Simulation summary

HfSn(BO3)2 (space group R-3) by HSE06 → volume 12 Å3/atom
bromargyrite (AgBr) by HSE06 → volume 25 Å3/atom; vs experimental value: volume 24.07 Å³/atom (diffraction)
Re3Os4Pt (space group P-6m2) by r2SCAN → formation enthalpy -0.1 eV atom⁻¹
BeAl2GeN4 (space group Pmn21) by HSE06 → calculated minimum direct band gap 5.23 eV